At the LDA level, cubic strontium titanate [Pm-3m, cubic] ((001)-plane biaxial strain: -4.5%, cell clamped out of plane) shows a computed band-gap energy of 1.72 eV. Experiment gives unstrained SrTiO3 (Pm-3m) a band gap of 3.2 eV (298 K).
According to PBE, cubic perovskite lead metastannate (under 9 GPa) (remark: doubtful) has a computed band-gap energy of 1.84 eV. As measured, PbSnO3 (Fd-3m) at ambient pressure has a band gap of 2.8 eV (powder, UV-vis diffuse reflectance).